{"formula": "Ti₃SnO₈ (titanium tin oxide)", "sg": "C2/m, monoclinic", "case": "under biaxial strain of +2.4% in the (001) plane", "xc": "LDA", "cell volume per atom [Å^3/atom]": 10.7}
{"formula": "ordered Ba₀.₅Sr₀.₅ZrO₃", "sg": "Amm2, orthorhombic", "xc": "MACE-MPA-0 (machine-learned potential)", "cell volume per atom [Å^3/atom]": 15.1}
{"formula": "oP10-CrB₄", "xc": "rev-vdW-DF2", "DOS near E_F (about ±0.4 eV) [states/eV per atom]": 0.125}
{"formula": "TiSiO₄", "sg": "F4̄3m, cubic", "case": "under biaxial strain of +1.5% in the (001) plane, other dimensions fixed", "xc": "rigid-ion Morse (force field)", "strain energy [meV/atom]": 6.255, "average in-plane stress (tensile positive) [GPa]": 3.241}
{"formula": "β-Si₃N₄", "case": "+1% [0001] uniaxial strain", "observed": "unstrained Si3N4 (P63/m): electronic permittivity = 4", "xc": "PBEsol", "lowest optical-branch frequency at the BZ center (negative for an imaginary mode) [cm⁻¹]": 172.0, "direction-averaged optical dielectric constant": 4.319}
{"formula": "HfZrTi2O8", "sg": "Amm2", "xc": "SCAN", "remark": "doubtful: it includes the strain energy of another functional's geometry", "enthalpy of formation [eV/atom]": -3.52}
{"formula": "MnAuNiIn", "sg": "P-43m", "xc": "PBE", "remark": "doubtful: it includes the strain energy of another functional's geometry", "enthalpy of formation [eV/atom]": 0.00}
{"formula": "SnGe₂Te₃", "sg": "P3m1, trigonal", "xc": "r2SCAN", "cell volume per atom [Å^3/atom]": 29.6}
{"formula": "Pt-Al compound PtAl₂", "sg": "P4/mmm, tetragonal", "xc": "rev-vdW-DF2", "DOS near E_F (about ±0.2 eV) [states/eV per atom]": 0.416, "mean Fermi velocity ⟨v_F⟩ [10⁵ m/s]": 7.958}
{"formula": "B20 CoSi", "sg": "P2₁3, cubic", "case": "applied [001]–[110] shear of +3%", "observed": "unstrained CoSi (B20 cubic, P213): highest zone-centre phonon = 423.4 cm⁻¹ (single crystal, 40 K, inelastic neutron scattering)", "xc": "PBE", "remark": "without LO-TO splitting", "highest phonon wavenumber at q = 0 (without LO–TO splitting) [cm⁻¹]": 432}
{"formula": "PbCdS₂ (lead cadmium sulfide)", "sg": "R3m, rhombohedral", "xc": "PET-MAD-S 1.6 (machine-learned potential)", "cell volume per atom [Å^3/atom]": 29.7}
{"formula": "GeSb₂S₄", "sg": "R3̄m, rhombohedral", "xc": "PBEsol", "enthalpy of formation [eV/atom]": -0.09}
{"formula": "ordered Hf₀.₄Zr₀.₆S₂", "case": "atomically thin sheet, biaxially strained in plane by -1.2%", "xc": "r2SCAN", "remark": "without LO-TO splitting", "highest phonon wavenumber at q = 0 (without LO–TO splitting) [cm⁻¹]": 351}
{"formula": "Co-Pt-Pd-Ni compound CoPtPdNi", "sg": "P4mm, tetragonal", "xc": "PET-OMat-S (machine-learned potential)", "remark": "without LO-TO splitting", "highest phonon wavenumber at q = 0 (without LO–TO splitting) [cm⁻¹]": 229}
{"formula": "ordered In₀.₄Ga₀.₄Al₀.₂N", "sg": "C222, orthorhombic", "xc": "PBE+D3", "remark": "doubtful: it includes the strain energy of another functional's geometry", "enthalpy of formation [eV/atom]": -0.57}
{"formula": "Zr2Se3S3", "case": "sheet", "xc": "LDA", "remark": "doubtful", "valence band maximum below the vacuum level [eV]": 5.31}
{"formula": "Mn-Ru-Al compound MnRu₂Al", "sg": "I4/mmm, tetragonal", "case": "under biaxial strain of -1% in the (001) plane", "xc": "PBEsol", "a-axis lattice constant [angstrom]": 4.134, "unit-cell edge length c [angstrom]": 5.947, "ρ [g/cm3]": 9.282, "⟨d_NN⟩ [angstrom]": 2.546, "shortest Al nearest-neighbour distance [angstrom]": 2.546, "maximum first-shell bond length around aluminum [angstrom]": 2.546}
{"formula": "Ga₃Al₃NAs₅", "sg": "Pmm2, orthorhombic", "case": "under biaxial strain of +0.8% in the (001) plane", "xc": "PBE", "cell volume per atom [Å^3/atom]": 21.5}
{"formula": "Ca₄PtO₆ (calcium platinum oxide)", "sg": "R3̄c, rhombohedral", "observed": "volume = 12.87 Å³/atom (296 K, diffraction)", "xc": "PBEsol", "cell volume per atom [Å^3/atom]": 12.6}
{"formula": "2H-AgGaO2", "sg": "P63/mmc", "observed": "AgGaO2 (Pna21): volume = 13.59 Å³/atom (293 K, diffraction)", "xc": "PBE", "cell volume per atom [Å^3/atom]": 12.5}
{"formula": "AgScF₄ (silver scandium fluoride)", "sg": "P4/mmm, tetragonal", "xc": "GW (G₀W₀@LDA)", "calculated direct gap E_g,dir [eV]": 5.324}
{"formula": "WVS₂Te₂", "sg": "P3m1, trigonal", "xc": "rVV10", "density of states at the Fermi level [states/eV per atom]": 0.313, "spin polarization near the Fermi level [%]": -74.21, "largest atomic spin magnetic moment [μ_B]": 0.666}
{"formula": "ordered Al₀.₅InGa₀.₅O₃", "sg": "R3, rhombohedral", "case": "under biaxial strain of -4.5% in the (0001) plane", "xc": "PBE", "a-axis lattice constant [angstrom]": 5.049, "unit-cell edge length c [angstrom]": 14.48, "ρ [g/cm3]": 6.580, "⟨d_NN⟩ [angstrom]": 1.957, "shortest In nearest-neighbour distance [angstrom]": 2.057, "maximum first-shell bond length around indium [angstrom]": 2.254}
{"formula": "W3Mo4", "sg": "R-3m", "xc": "r2SCAN", "calculated band gap E_g [eV]": 0.00}